First-principles data

cubic boron nitride (BN) in F-43m, +2.4% uniaxial strain along [111] / DD-RSH-CAM / theoretical minimum direct energy gap: 10.96 eV; vs experiment: BN (hexagonal (h-BN), P63/mmc): smallest direct gap 6.45 eV (film, doped, 300 K, photocurrent excitation spectroscopy)
chalcopyrite zinc germanium diarsenide / DFT-HSE06 / theoretical minimum direct energy gap: 0.979 eV; vs experiment: band gap 1.15 eV (chalcopyrite, at Γ)
Cd4HgZnSe6 in P3m1 / DFT-HSE06 / theoretical minimum direct energy gap: 1.055 eV
tetragonal KNaCdTe2 in I-4m2 / MS2 / theoretical minimum direct energy gap: 1.351 eV
rhombohedral In2Ga2PAs3 in R3m, at 1 GPa / DFT-HSE06 / theoretical minimum direct energy gap: 0.656 eV
rhombohedral ordered Ba0.8Ca0.2Se in R-3m, on the lattice of Ba4CaTe5 / DFT-HSE06 / theoretical minimum direct energy gap: 3.062 eV
monoclinic Ga2Al2P3Sb in C2, at 6 GPa / DFT (LDA) / theoretical minimum direct energy gap: 0.956 eV
rhombohedral strontium orthovanadate (Sr3V2O8) in R-3m, -1.5% biaxial strain in the (10-10) plane / LC-ωPBE / theoretical minimum direct energy gap: 11.09 eV; vs experiment: unstrained Sr3V2O8 (R-3m): optical gap 3.75 eV (powder, diffuse reflectance edge)
rhombohedral NaLuPo2 in R-3m, +2.4% uniaxial strain along [11-20], other dimensions held / DFT-HSE06 / theoretical minimum direct energy gap: 1.948 eV
tetragonal strontium aluminum niobate (Sr2AlNbO6) in I4/m, -1.2% uniaxial strain along [110] / DFT-r2SCAN (remark: doubtful) / theoretical minimum direct energy gap: 3.455 eV
rhombohedral HfSn2S6 in R-3, at 2 GPa / HSE06+D3(BJ) / theoretical minimum direct energy gap: 1.762 eV
triclinic ZnGa2SeSTe2 in P1 / v2-sregTM / theoretical minimum direct energy gap: 1.609 eV
MoO3-II in P21/m, +0.75% uniaxial strain along [001] / mBJ / theoretical minimum direct energy gap: 3.546 eV; vs experiment: MoO3 (orthorhombic alpha-MoO3, Pnma): smallest direct gap 3.2 eV (nanostructure, diffuse reflectance spectroscopy)
tetragonal Ba2ZrTiN4 in P4mm, +2.4% biaxial strain in the (001) plane / DFT-PBEsol / theoretical minimum direct energy gap: 0.710 eV
tetragonal Na2InAlSe4 in I-4 / DFT-HSE06 / theoretical minimum direct energy gap: 2.979 eV
trigonal strontium zincate (SrZnO2) in P3_121 / M06-SX / theoretical minimum direct energy gap: 4.115 eV; vs experiment: SrZnO2 (Pnma): band gap 3.95 eV (nanostructure, optical absorption edge)
triclinic Cs3KLi4O4 in P1 / evGW@r2SCAN / theoretical minimum direct energy gap: 3.818 eV
monoclinic CaZrSn2O7 in C2, on the lattice of CaZrTi2O7 / DSH / theoretical minimum direct energy gap: 6.298 eV
half-Heusler TiPtGe in F-43m, +2% uniaxial strain along [111], other dimensions held / DFT-PBEsol / theoretical minimum direct energy gap: 1.721 eV
orthorhombic Zn3Se2Te in Pmm2 / GW (G0W0@PBEsol) / theoretical minimum direct energy gap: 1.883 eV
cubic PbHg3Te4 in P-43m / DFT-HSE06 / theoretical minimum direct energy gap: 1.139 eV / hole effective mass mh* harmonically averaged over directions: 0.905 mₑ
monoclinic Ba2Ag5LaSe5S in Cm, -0.5% biaxial strain in the (010) plane / r2SCAN50 / theoretical minimum direct energy gap: 4.678 eV
monoclinic ordered Cd0.4Zn0.6O in Cm, -2.4% uniaxial strain along [100] / DD-RSH-CAM / theoretical minimum direct energy gap: 2.419 eV; vs experiment: Cd0.4Zn0.6O (alloy, wurtzite, P63mc): optical gap 2.95 eV (direct, electrodeposited polycrystalline film, optical transmission)
Cs2Pd2PtSe4 in Fmmm, +1.5% biaxial strain in the (010) plane / PBE0 / theoretical minimum direct energy gap: 2.812 eV
monoclinic RbTaSCl4 in C2, -2% biaxial strain in the (010) plane / DFT-HSE06 / theoretical minimum direct energy gap: 3.620 eV
rhombohedral Zn2SiGeSe6 in R3, +1.5% uniaxial strain along [0001] / optB88-vdW+U / theoretical minimum direct energy gap: 0.324 eV
tetragonal CdZn2S2Se in I-4m2 / AM05 / theoretical minimum direct energy gap: 1.289 eV
tetragonal Ga3BP4 in P-4m2 / GW (G0W0@HSE06) / theoretical minimum direct energy gap: 1.672 eV
trigonal ordered GaTe0.75Se0.25 in P3m1, +2.25% shear strain between [0001] and [11-20] / HISS+SOC / theoretical minimum direct energy gap: 1.240 eV
monoclinic SrHfP2O8 in C2/m / PBEsol+U / theoretical minimum direct energy gap: 4.708 eV
monoclinic ScInY2N4 in C2/m / DFT-HSE06 / theoretical minimum direct energy gap: 2.421 eV
hexagonal lutetium oxysulphide (Lu2O2S) in P6_3/mmc, on the lattice of Sc2O2S / DFT-HSE06 / theoretical minimum direct energy gap: 4.322 eV; vs experiment: unstrained Lu2O2S (P-3m1): band gap 4.48 eV (powder, diffuse reflectance)